Simulation summary

r2SCAN+U gives Ba3Fe2O6 in R-3c a maximum local magnetic moment of 3.69 Bohr magnetons, a μ_0M_s of 0.00 T and an energy of the lowest non-ferromagnetic order relative to the ferromagnetic state of -158 meV per magnetic atom.
PBE0 gives orthorhombic La2CoO4 a maximum local magnetic moment of 2.52 Bohr magnetons, a μ_0M_s of 0.00 T and an energy of the lowest non-ferromagnetic order relative to the ferromagnetic state of -65 meV per magnetic atom. Experiment gives it an ordered moment of 2.9 μB (for Co).
r2SCAN+U predicts that K2BaMnV2O8 in P-3m1 (remark: the magnetic order is undecided) has a maximum local magnetic moment of 4.23 Bohr magnetons, a μ_0M_s of 0.28 T and an energy of the lowest non-ferromagnetic order relative to the ferromagnetic state of 0.0 meV per magnetic atom.
r2SCANh gives ZnMn2Se4 in Fd-3m a maximum local magnetic moment of 4.12 Bohr magnetons, a μ_0M_s of 0.61 T and an energy of the lowest non-ferromagnetic order relative to the ferromagnetic state of 71 meV per magnetic atom.
r2SCAN+rVV10 gives Ir2AsO6 in C2/m (remark: the magnetic order is undecided) a maximum local magnetic moment of 0.20 Bohr magnetons, a μ_0M_s of 0.10 T, an abs(P(EF)) of 68 % and an energy of the lowest non-ferromagnetic order relative to the ferromagnetic state of 0.0 meV per magnetic atom.
r2SCAN+rVV10 gives Gd3YO6 in R-3 a maximum local magnetic moment of 6.84 Bohr magnetons, a μ_0M_s of 0.00 T and an energy of the lowest non-ferromagnetic order relative to the ferromagnetic state of -4 meV per magnetic atom.
r2SCAN predicts that Mn4Co8Ga3Ge in R-3m (remark: the magnetic order is undecided) has a maximum local magnetic moment of 3.02 Bohr magnetons, a μ_0M_s of 1.15 T, an abs(P(EF)) of 40 % and an energy of the lowest non-ferromagnetic order relative to the ferromagnetic state of 1 meV per magnetic atom.
HSE06 gives La4MgTi3O12 in P-1 a maximum local magnetic moment of 0.64 Bohr magnetons, a μ_0M_s of 0.00 T and an energy of the lowest non-ferromagnetic order relative to the ferromagnetic state of -1 meV per magnetic atom.
r2SCAN gives Mn3IrGe in P2_13 (remark: the magnetic order is undecided) a maximum local magnetic moment of 3.91 Bohr magnetons, a μ_0M_s of 0.56 T, an abs(P(EF)) of 12 % and an energy of the lowest non-ferromagnetic order relative to the ferromagnetic state of -39 meV per magnetic atom. In experiments on it, the ordered moment is 3.39 μB (for Mn, by neutron diffraction, on a powder).
r2SCAN+U predicts that Cu9Co3B8O24 in P1 has a maximum local magnetic moment of 2.63 Bohr magnetons, a μ_0M_s of 0.00 T and an energy of the lowest non-ferromagnetic order relative to the ferromagnetic state of -12 meV per magnetic atom.
r2SCAN gives TiNbBe4 in F-43m (remark: the magnetic order is undecided) a maximum local magnetic moment of 0.82 Bohr magnetons, a μ_0M_s of 0.00 T, an abs(P(EF)) of 0.00 % and an energy of the lowest non-ferromagnetic order relative to the ferromagnetic state of -1 meV per magnetic atom.
r2SCAN predicts that Gd2GeB2O8 in Pbcn (remark: the magnetic order is undecided) has a maximum local magnetic moment of 6.86 Bohr magnetons, a μ_0M_s of 0.00 T and an energy of the lowest non-ferromagnetic order relative to the ferromagnetic state of -1 meV per magnetic atom.
r2SCAN predicts that CaBiCrO5 in Pbca (remark: the magnetic order is undecided) has a maximum local magnetic moment of 0.75 Bohr magnetons, a μ_0M_s of 0.10 T and an energy of the lowest non-ferromagnetic order relative to the ferromagnetic state of 1 meV per magnetic atom.
r2SCAN predicts that BaMn2P2 in I4/mmm has a maximum local magnetic moment of 3.71 Bohr magnetons and a μ_0M_s of 0.00 T. In experiments on it, the ordered moment is 4.2 μB (for Mn, give or take 0.1, at a low temperature).
r2SCAN gives AlCr4Se8 in F-43m a maximum local magnetic moment of 2.85 Bohr magnetons, a μ_0M_s of 0.45 T, an abs(P(EF)) of 100 % and an energy of the lowest non-ferromagnetic order relative to the ferromagnetic state of 15 meV per magnetic atom.
r2SCAN predicts that Bi7Al8Mo(BO3)16 in C2 (remark: the magnetic order is undecided) has a maximum local magnetic moment of 1.50 Bohr magnetons, a μ_0M_s of 0.03 T and an energy of the lowest non-ferromagnetic order relative to the ferromagnetic state of 0.0 meV per magnetic atom.